Compound  Space group  System  Method  Remark  Result  expt.
monoclinic Al$_6$Ga$_2$P$_7$N  Cm  +3% shear, axes [001] and [010]  PET-OMat-S+D3(BJ) (machine-learned potential)  -  strain energy per atom 2.153 meV atom⁻¹; τ 1.228 GPa  -
gallium(II) telluride (GaTe)  -  free-standing 2D crystal, ε$_{biax}$ = +1.5% in plane  HSE06@PBE  -  valence band maximum below the vacuum level 5.60 eV  -
trigonal Ru$_3$Ni$_5$Ge$_2$Si$_2$  P3m1  (0001) in-plane biaxial strain of -0.8%  PBEsol  -  a 3.964 Å; cell parameter along the c axis 10.40 Å; D$_{calc}$ 9.362 g/cc; average nearest-neighbor distance 2.389 Å; minimum distance from Ru to its nearest neighbors 2.391 Å; maximum first-shell Ru–neighbour separation r$_{max}$ 2.897 Å  -
delta′-niobium mononitride  -  optimized from the NiAs prototype  PBEsol  -  density of electronic states g(E) within roughly 0.2 eV on either side of the Fermi level 0.306 states/eV per atom; average electron speed at the Fermi level 4.533 10⁵ m/s; G$_{VRH}$ 195.1 GPa; Hill-averaged Young's modulus 489.2 GPa; elastic modulus C$_{11}$ 497.5 GPa; elastic modulus C$_{12}$ 271.8 GPa  NbN (hexagonal epsilon-NbN, P63/mmc): shear modulus = 200.5 GPa (ceramic, 300 K, ultrasonic interferometry); NbN (ε, hexagonal, P63/mmc): Young's modulus = 480 GPa
MgNiF4  Cmmm  -  PBEsol  doubtful  orientationally averaged effective hole mass (harmonic average) 8.001 m0  -
hexagonal dinickel silicide (Ni$_2$Si)  P6$_3$/mmc  constrained to the Ni$_2$Ge lattice  r2SCAN  -  total magnetic moment per atom 0.00 μ_B/atom  -
Cs2ClBr  P4mm  -  PET-OMAD-S (machine-learned potential)  -  elastic modulus C$_{44}$ 7.86 GPa  -
tetragonal MgZnF$_4$  P$\bar{4}$2$_1$m  -  SevenNet-0+D3(BJ) (machine-learned potential)  -  G$_{VRH}$ 39.98 GPa; Hill-averaged Young's modulus 105.7 GPa; elastic modulus C$_{11}$ 125.2 GPa; elastic modulus C$_{12}$ 89.80 GPa; elastic modulus C$_{13}$ 73.32 GPa; elastic modulus C$_{33}$ 172.0 GPa  -
orthorhombic MnFeCo$_3$Pt$_3$  Pmmm  -  PET-OMat-S (machine-learned potential)  without LO-TO splitting  highest-frequency Γ mode without LO–TO splitting 249 cm^-1  -
tetragonal Y$_2$CuO$_4$  I4/mmm  -  PBEsol  -  cell volume per atom 12.1 A^3/atom  -
InAlO3  Cm  -  MACE-MPA-0 (machine-learned potential)  -  minimum optical phonon frequency ω$_{min}$ at the Γ point (imaginary modes negative) 75.23 cm^-1  -
rhombohedral Cd$_2$SSe  R3m  (0001) in-plane biaxial strain of +1%  PBE+D3  -  minimum optical phonon frequency ω$_{min}$ at the Γ point (imaginary modes negative) 34.54 cm^-1  -
hexagonal LaZn$_5$  P6/mmm  (0001) in-plane biaxial strain of -1.6%  PBEsol  doubtful  strain energy per atom 4.964 meV atom⁻¹  -
InGaAl2N4  P3m1  +1% uniaxial strain along [1-100]  PBEsol+D3  -  CBM effective mass 0.20 m0  -
B2 NiMn  Pm-3m  on the lattice of NiZn  PBEsol  -  total magnetic moment per atom 2.13 μ_B/atom  -
cubic AgCu$_2$Sn  F$\bar{4}$3m  -  LDA  -  density of electronic states g(E) within roughly 0.2 eV on either side of the Fermi level 0.217 states/eV per atom; average electron speed at the Fermi level 12.20 10⁵ m/s  -
tetragonal Hf$_2$RuN$_3$  I4/mmm  -  PBE  -  cell volume per atom 11.3 A^3/atom  -
orthorhombic GaIn$_2$As$_3$  Cmcm  P = 6 GPa  MS2  -  cell volume per atom 19.9 A^3/atom  -
monoclinic Ag$_2$GaAlO$_4$  C2/m  -  SevenNet-l3i5 (machine-learned potential)  -  cell volume per atom 11.3 A^3/atom  -
monoclinic SiWO$_5$  Pm  +1.5% equibiaxial strain in (001), other strain components zero  PBEsol  doubtful  CBM effective mass 1.67 m0  -
rhombohedral B$_2$NP  R3m  +1.5% equibiaxial strain in (0001), other strain components zero  HSE06@PBE  -  theoretical minimum direct energy gap 2.196 eV  -
hexagonal TaCo$_6$Ge$_6$  P6/mmm  -  SevenNet-0 (machine-learned potential)  -  elastic modulus C$_{44}$ 24.39 GPa; ν$_H$ 0.393; longitudinal sound speed in the polycrystalline material 4.999 km/s; speed of sound (shear waves, polycrystal) 2.095 km/s; Debye temperature Θ$_D$ from the average sound velocity 299.6 K  -
R-phase BFO  -  ε_[0001] = +1%, uniaxial  r2SCAN  not the ground state  theoretical E$_g$ 0.83 eV  -
tetragonal CdZn$_4$Te$_5$  I$\bar{4}$m2  -  MACE-MPA-0 (machine-learned potential)  -  cell volume per atom 31.1 A^3/atom  -